Simulation summary

Q: What does HISS+SOC give for Al3Ga5P4As4 in P-1?
A: The calculated energy band gap is 0.00 eV.

Q: What does r²SCAN+rVV10 give for a neutral Co vacancy (next to 10 Co and 2 Ge) in Co8Ge in I4/mmm (27-atom cell, Co-rich) (remark: doubtful: it includes the strain energy of another functional's geometry)?
A: The energy of formation is 1.36 eV.

Q: What does PBEsol give for a Si atom occupying a Ga lattice site (Si_Ga) (site 1 of 3) in Mg₂CuGa₈ in Cmmm, orthorhombic (substituted fraction x = 1/24)?
A: The density of states within about 0.4 eV of the Fermi energy is 0.370 states/eV per atom.

Task: estimate the PBEsol result for Te substituting for Zn in Zn2SiO4 in I-42d (1 in 8) (remark: doubtful: the result may have an error that comes from the set-up or the analysis).
Answer: mean dopant-site bond length (CN = 4) 2.312 Å

Task: estimate the PET-OMAD-S (machine-learned potential) result for SrCaNCl in R3m, rhombohedral.
Answer: volume per atom 20.3 A^3/atom

Task: estimate the SevenNet-l3i5 (machine-learned potential) result for LaRhPdSi₂ in I4̄m2, tetragonal.
Answer: lowest optical phonon frequency at Γ (imaginary shown as negative) 86.89 1/cm

Task: estimate the HISS result for the (11-20) surface of Cr4ZnC2P in P-6m2 (5.7 Å film) (remark: doubtful: it includes the strain energy of another functional's geometry).
Answer: specific surface energy -0.16 J/m2

Q: What does PET-OMat-S (machine-learned potential) give for cobalt-site sodium in L10 CoPt (1 of 16 replaced)?
A: The energy of substitution is 0.86 eV.

Q: What does PBEsol give for YGaN₂ in P3m1, trigonal?
A: The volume per atom is 14.6 A^3/atom.

Q: What does PBEsol give for the (11-20) surface of LaPbSbO6 in P312 (5.5 Å film)?
A: The electron affinity χ is 5.33 eV.

Q: What does PET-OMAD-S+D3(BJ) (machine-learned potential) give for Al2BP2As in I-4m2?
A: The lowest optical phonon frequency at Γ (imaginary shown as negative) is 89.19 1/cm.

Q: What does PBEsol give for CdHg6SeTe6 in Imm2?
A: The volume per atom is 33.5 A^3/atom.

Task: estimate the HISS result for the (001) surface of Nb5In2 in C2/m (14.7 Å film).
Answer: calculated energy band gap 0.00 eV

Task: estimate the PBEsol result for Cd₂Hg₂SeTe₃ in P4̄m2, tetragonal.
Answer: C33 53.48 GPa, C44 20.19 GPa and Poisson's ratio (Hill) 0.356

Q: What does r²SCAN give for a neutral La vacancy defect (Vac_La) (next to 7 Pt) in La₄Pt₃Au in Pmm2, orthorhombic (32-atom supercell, referenced to the pure elements)?
A: The energy of formation is 3.11 eV.

Task: estimate the r²SCAN result for CrAs₂(0 1 0) in Cmc2₁, orthorhombic (slab thickness = 17.0 Å).
Answer: calculated energy band gap 0.00 eV

Q: What does PBEsol give for Nb₁₂Al₁₃Co in Cm, monoclinic (near pair)?
A: The density of states within about 0.4 eV of the Fermi energy is 0.598 states/eV per atom.

Task: estimate the AM05 result for the (10-10) surface of rhombohedral BaBiO3 in R-3 (7.1 Å film) (remark: doubtful: it includes the strain energy of another functional's geometry).
Answer: specific surface energy 0.75 J/m2

Q: What does SevenNet-0 (machine-learned potential) give for Pd₂Sn₄Sb in R3̄m, rhombohedral (remark: without LO-TO splitting)?
A: The highest-frequency Γ mode without LO–TO splitting is 114 1/cm.

Q: What does PBEsol give for Pd₈SnPb₃ in Pm, monoclinic?
A: The volume per atom is 17.3 A^3/atom.

Q: What does optB88-vdW give for BaCuCrTe₃(0 1 0) in P2₁/m, monoclinic (slab thickness = 6.3 Å)?
A: The WF is 3.68 eV.

Task: estimate the HSE06 result for BaMgCuAs₂(1 0 0) in I4̄m2, tetragonal (slab thickness = 8.4 Å).
Answer: WF 3.32 eV

Measurements on NiTiO3 (R-3) find an ordered moment of 2.25 μB (powder, for Ni, neutron diffraction).
Task: estimate the LDA result for ilmenite NiTiO₃ in R3̄, rhombohedral (remark: not the ground state).
Answer: highest spin moment of any atom 1.485 μB

Task: estimate the HSE06 result for a neutral Zn-on-Bi antisite (Zn_Bi) (site 1 of 2) in Sr₈ZnBi₅ in I4̄, tetragonal (28-atom simulation cell).
Answer: density of states within about 0.4 eV of the Fermi energy 0.513 states/eV per atom

Q: What does HSE06 give for a Zr atom occupying a Sc lattice site (Zr_Sc) in ScInN₂ in Pmc2₁, orthorhombic (substituted fraction x = 1/8)?
A: The calculated widest DOS gap near the Fermi level EF is 2.562 eV and the calculated gap between the highest occupied and lowest unoccupied levels is 0.000 eV.

Q: What does PBEsol give for GdBiSO2 in Cm?
A: The mean O–neighbor distance (3 nearest neighbors) is 2.282 Å and the mean S–neighbor distance (3 nearest neighbors) is 2.721 Å.

As measured, undoped CdSnSCl2 (orthorhombic) has a band gap of 2.87 eV.
Task: estimate the r²SCAN+rVV10 result for an O atom occupying a Cl lattice site (O_Cl) in CdSnSCl₂ in Cmcm, orthorhombic (substituted fraction x = 1/12).
Answer: calculated widest DOS gap near the Fermi level EF 1.724 eV and calculated gap between the highest occupied and lowest unoccupied levels 0.679 eV

In the lab, undoped Li2O (Fm-3m) shows a band gap of 8.0 eV.
Task: estimate the PBEsol+SOC result for a Be atom occupying a Li lattice site (Be_Li) in alpha-Li₂O (substituted fraction x = 1/32) (remark: doubtful: the moment doesn't fit the electron count, so bands are partly filled on this k-mesh).
Answer: calculated widest DOS gap near the Fermi level EF 4.728 eV and calculated gap between the highest occupied and lowest unoccupied levels 0.000 eV

Task: estimate the HSE06+D3 result for a two-dimensional structure of In₂TeSe in P6₃mc, hexagonal (1 monolayer).
Answer: calculated energy band gap 1.93 eV

Task: estimate the PBEsol result for a (010) film of Ti2Al (about 9 Å thick).
Answer: a-axis lattice constant 5.115 Å, unit-cell parameter b 8.395 Å, ⟨dNN⟩ 2.744 Å and thickness t measured between outermost atomic centres 6.844 Å

Task: estimate the PBEsol result for a Nb atom occupying an Al lattice site (Nb_Al) (6-fold site) in Pt₂Al₃ in P3̄m1, trigonal (substituted fraction x = 1/18).
Answer: density of states within about 0.4 eV of the Fermi energy 0.272 states/eV per atom

Q: What does r²SCAN give for Bi substituting for Si in Sn6SiO8 in F-43m (1 in 4)?
A: The highest spin moment of any atom is 0.014 μB.